PBE+D3 run on alpha-tellurium dioxide finished: electronic permittivity = 5.89 [experiment: electronic permittivity 5.38 (alpha, tetragonal paratellurite, single crystal, along c, 300 K, FT-IR reflectance)]
r2SCAN+rVV10 run on molybdenum tribromide (Pmmn, no. 59) (remark: in its own antiferromagnetic order) finished: net magnetic moment = 0.00 μB per atom
G₀W₀@r2SCAN run on B2 thallium bromide, geometry from r2SCAN plus rVV10 nonlocal correlation finished: calculated least direct gap = 3.28 eV [experiment: smallest direct gap 3.02 eV]
r2SCAN+D3 run on cristobalite-like boron phosphate finished: calculated band gap = 8.33 eV
DFT (r2SCAN) run on mercuric chloride (Pnma, no. 62) finished: calculated band gap = 3.15 eV [experiment: band gap 4.4 eV]
PBE0 run on m-zirconia finished: calculated band gap = 6.06 eV [experiment: band gap 5.5 eV]
G0W0 and the Wannier-Mott model, for the lowest exciton, which may be dark or indirect run on α-zinc phosphide, r2SCAN-optimized structure (remark: with the binding by the Wannier–Mott model) finished: calculated optical gap = 1.20 eV [experiment: band gap 1.5 eV (300 K, direct)]
HSE06+D3 run on beta-Ti3Au (Pm-3n) finished: net magnetic moment = 0.02 μB per atom
r2SCANh run on fluorite uranium dioxide finished: lattice constant a = 5.469 Å [experiment: a = 5.47 Å (298 K)]
HSE06+D3 run on iron monoaluminide (Pm3̄m, no. 221) (remark: in its own antiferromagnetic order) finished: net magnetic moment = 0.00 μB per atom
LAK run on perovskite barium zirconium sulfide (Pnma, no. 62), geometry from r2SCAN plus rVV10 nonlocal correlation finished: calculated band gap = 1.59 eV [experiment: band gap 1.92 eV (single crystal, 295 K, band-to-band photoluminescence)]
r2SCAN+D4 run on Mo5Ge3 (P63/mcm) finished: formation energy = -0.01 eV per atom
revPBE run on TiOBr (Pmmn) finished: calculated band gap = 0.00 eV [experiment: band gap 1.65 eV (bulk)]
B3LYP run on AlB2-type hafnium diboride (P6/mmm, no. 191) finished: volume = 10.1 Å³ per atom [experiment: volume 9.90 Å³/atom (diffraction)]
r2SCAN+D4 run on rock salt strontium oxide finished: static dielectric constant = 16.7 [experiment: static permittivity 13.3 (cubic)]
DFT (PBE) run on rock salt calcium selenide (Fm3̄m, no. 225) (remark: of the electrons alone, at long wavelengths) finished: refractive index = 2.37, birefringence = 0.000 [experiment: refractive index 2.274 (B1, at 589 nm)]
revTPSS run on Tl2Ba2CaCu2O8 (I4/mmm) finished: longitudinal speed of sound = 4.58 km/s, transverse speed of sound = 2.54 km/s, Debye temperature = 342 K [experiment: Debye temperature 254 K]
HSEsol run on α-potassium lutetium tungstate finished: Debye temperature = 281 K [experiment: Debye temperature 303 K (calorimetric, T^3 term of the low-temperature heat capacity)]
rev-vdW-DF2 run on CsCl-type TmAu finished: lattice constant a = 3.521 Å [experiment: a = 3.52 Å (diffraction)]
HISS run on tetragonal europium orthovanadate (I4₁/amd, no. 141), r2SCAN-optimized structure finished: calculated least direct gap = 4.94 eV
revPBE+D3 run on monoclinic magnesium tungstate (remark: without LO-TO splitting) finished: highest zone-center phonon frequency = 899 cm⁻¹ [experiment: highest zone-centre phonon 917 cm⁻¹ (Raman spectroscopy)]
BLYP run on mullite-type Bi₂Ga₄O₉ finished: volume = 14.2 Å³ per atom [experiment: volume 11.52 Å³/atom (293 K, diffraction)]
rev-vdW-DF2 run on sodium chlorate (P2₁3, no. 198) finished: bulk modulus = 29 GPa [experiment: bulk modulus 25.58 GPa (cubic, 298 K, adiabatic, from single-crystal constants, ultrasonic pulse)]
r2SCAN0 run on B1 lithium chloride finished: highest phonon at Γ with LO-TO splitting = 407 cm⁻¹, LO phonon at Γ = 407 cm⁻¹ [experiment: zone-centre LO phonon 398 cm⁻¹ (NaCl type, infrared reflectivity oscillator fit)]
DFT (r2SCAN) run on CsCl-type TmCd (Pm-3m) finished: longitudinal speed of sound = 3.43 km/s, transverse speed of sound = 1.87 km/s, Debye temperature = 208 K
DFT (PBE) run on alpha-titanium aluminum carbide 312 finished: formation energy = -0.78 eV per atom
B3LYP run on brucite magnesium hydroxide (P3̄m1, no. 164) finished: calculated least direct gap = 6.24 eV
r2SCAN+rVV10 run on cobalt diphosphide (P2₁/c, no. 14) finished: cohesive energy = 4.57 eV per atom
B3LYP run on Mn3Si (Fm-3m) finished: formation energy = 0.02 eV per atom [experiment: formation enthalpy -136.8 kJ/mol, or -0.35451 eV/atom]
BEEF-vdW run on Mn5Si3O12 (Ia-3d) finished: calculated band gap = 0.33 eV
r2SCAN+D3 run on cubic strontium titanate (remark: the highest of several) finished: LO phonon at Γ = 785 cm⁻¹
hybrid DFT (HSE06) run on hexagonal cadmium selenide finished: calculated least direct gap = 1.52 eV [experiment: band gap 1.74 eV (α, 298 K)]